Simulation summary

Crystal  Space group  Case  Method  Remark  Result  experimental value
CrMoV2  Fm-3m, cubic  neutral vacant vanadium site (Va_V), 32-atom cell  HSE12s  -  density of states within about 0.4 eV of the Fermi energy 0.702 states/eV per atom  -
InNi4Zr  F-43m, cubic  palladium at the nickel position (Pd_Ni), 1 in 16  HSE  -  density of states within about 0.4 eV of the Fermi energy 0.584 states/eV per atom  -
AlB2-type HfB2  P6/mmm  Cr substituting for Hf, 25% Cr  vdW-DF3-opt2  -  density of states within about 0.4 eV of the Fermi energy 0.329 states/eV per atom  -
ScHCl  R-3m, rhombohedral  lutetium at the scandium position (Lu_Sc), 1 in 8  r²SCAN+D3(BJ)  -  density of states within about 0.4 eV of the Fermi energy 0.240 states/eV per atom  -
Cu3Au-type Cu3Pd  -  tantalum at the palladium position (Ta_Pd), 1 in 8  r²SCAN+rVV10  -  density of states within about 0.4 eV of the Fermi energy 0.391 states/eV per atom  -
In6Au7Sb2  P-3m1, trigonal  -  r²SCAN  -  density of states within about 0.4 eV of the Fermi energy 0.375 states/eV per atom  -
Sc4As3S  Cmmm, orthorhombic  neutral sulfur on the arsenic site (S_As) (site 1 of 2), 32-atom cell  r²SCAN+SOC  -  density of states within about 0.4 eV of the Fermi energy 0.294 states/eV per atom  -
cubic spinel copper(II) chromite  -  -  LDA+U+SOC  -  density of states within about 0.4 eV of the Fermi energy 0.427 states/eV per atom; highest spin magnetic moment among all atomic sites 2.799 μB; magnitude of the largest atomic orbital magnetic moment 0.133 μB  CuCr2O4 (Fddd): ordered moment = 2.61 μB (for Cr, 2 K, neutron powder diffraction)
Zr7C3N4  C2/m  -  r²SCAN  -  density of states within about 0.4 eV of the Fermi energy 0.251 states/eV per atom  -
Sn2Al3RhY3  P31m, trigonal  neutral native yttrium interstitial (Y_i), 27-atom cell  optB88-vdW  doubtful: a label or description may not fit the structure that was computed  density of states within about 0.4 eV of the Fermi energy 0.499 states/eV per atom  -
Fe2UB6  Immm, orthorhombic  nickel at the iron position (Ni_Fe), 25% Ni  HSE  -  density of states within about 0.4 eV of the Fermi energy 0.203 states/eV per atom; spin polarization near the Fermi level -18.63 %; cell spin magnetic moment 9.384 μB; highest spin magnetic moment among all atomic sites 2.137 μB  -
Al8Mo2W  C2/m, monoclinic  -  GGA-PBEsol  -  density of states within about 0.4 eV of the Fermi energy 0.201 states/eV per atom; Hill-averaged shear modulus GH 110.7 GPa; Young's modulus (Voigt–Reuss–Hill average) 267.4 GPa; Poisson's ratio νH in the Hill approximation 0.208; aggregate compressional wave velocity VP 7.064 km s⁻¹; transverse sound velocity vt of the polycrystalline aggregate 4.288 km s⁻¹  -
HfTi5N5  P-1  C substituting for N (site 1 of 3), 1 in 15  HSE  -  density of states within about 0.4 eV of the Fermi energy 0.326 states/eV per atom  -
PdIrLaAs2  P4/nmm, tetragonal  strontium at the lanthanum position (Sr_La), 1 in 8  GGA-PBEsol  -  density of states within about 0.4 eV of the Fermi energy 0.464 states/eV per atom  -
CoIrLaP2  I-4m2, tetragonal  -  HSE  -  density of states within about 0.4 eV of the Fermi energy 0.327 states/eV per atom  -
Y2Pd3PtGe4  C222  -  r²SCAN  -  density of states within about 0.4 eV of the Fermi energy 0.466 states/eV per atom  -
MoRh4  C2/m  Mn substituting for Mo, 1 in 6  HISS  -  density of states within about 0.4 eV of the Fermi energy 0.678 states/eV per atom; spin polarization near the Fermi level 3.76 %; cell spin magnetic moment 7.469 μB; highest spin magnetic moment among all atomic sites 4.339 μB  -
Cu3Au-type Ir3Nb  -  cobalt at the iridium position (Co_Ir), 16.7% Co  r²SCAN  -  density of states within about 0.4 eV of the Fermi energy 0.474 states/eV per atom  -
Zn2Pt9Hf  P4/mmm, tetragonal  neutral hafnium on the zinc site (Hf_Zn), 24-atom cell  r²SCAN+SOC  -  density of states within about 0.4 eV of the Fermi energy 0.572 states/eV per atom  -
VCo3  Pm-3m  Nb substituting for Co, 8.33% Nb  GGA-PBEsol  -  density of states within about 0.4 eV of the Fermi energy 1.055 states/eV per atom  -
CuNiYSi2  I-4m2, tetragonal  -  DFT-LDA  -  density of states within about 0.4 eV of the Fermi energy 0.414 states/eV per atom  -
Ni3RhCa2Sb4  C222, orthorhombic  -  GGA-PBEsol  -  density of states within about 0.4 eV of the Fermi energy 0.599 states/eV per atom  -
AlGa2Co3  P4/mmm, tetragonal  neutral oxygen interstitial defect (O_i), 24-atom cell  BEEF-vdW  -  density of states within about 0.4 eV of the Fermi energy 0.571 states/eV per atom  -
V3Ti3C5N  P4/mmm, tetragonal  neutral vacant carbon site (Va_C) (site 1 of 3), 48-atom cell  r²SCAN  doubtful  density of states within about 0.4 eV of the Fermi energy 0.427 states/eV per atom; spin polarization near the Fermi level 1.45 %; cell spin magnetic moment 0.555 μB; highest spin magnetic moment among all atomic sites 0.939 μB  -
Zr5O8  R-3m, rhombohedral  -  vdW-DF-cx  -  density of states within about 0.4 eV of the Fermi energy 0.224 states/eV per atom  -
metallic rhodium  Fm-3m, cubic  substitutional cobalt atom (Co_Rh), 1 in 27  DFT-LDA  -  density of states within about 0.4 eV of the Fermi energy 1.449 states/eV per atom; spin polarization near the Fermi level 1.35 %; cell spin magnetic moment 1.631 μB; highest spin magnetic moment among all atomic sites 1.140 μB  -
AlAu2Ti  Fm-3m, cubic  silver at the gold position (Ag_Au), 1 in 16  r²SCAN+rVV10+SOC  -  density of states within about 0.4 eV of the Fermi energy 0.520 states/eV per atom  -
Ru2CuO6  P42/mnm  -  BEEF-vdW  -  density of states within about 0.4 eV of the Fermi energy 0.610 states/eV per atom  -
Ni3CuScLa  P3m1, trigonal  -  r²SCAN  -  density of states within about 0.4 eV of the Fermi energy 0.768 states/eV per atom  -
AlLa2Mg  P4/mmm, tetragonal  zinc at the aluminum position (Zn_Al), 1 in 8  r²SCAN+SOC  -  density of states within about 0.4 eV of the Fermi energy 0.778 states/eV per atom  -
B19 PdTi  Pmma, orthorhombic  cobalt at the palladium position (Co_Pd), 25% Co  GGA-PBEsol  -  density of states within about 0.4 eV of the Fermi energy 1.132 states/eV per atom  -
Ni5Ir3Si8  Cm, monoclinic  neutral vacant silicon site (Va_Si) (site 5 of 6), 32-atom cell  r²SCAN  -  density of states within about 0.4 eV of the Fermi energy 0.273 states/eV per atom  -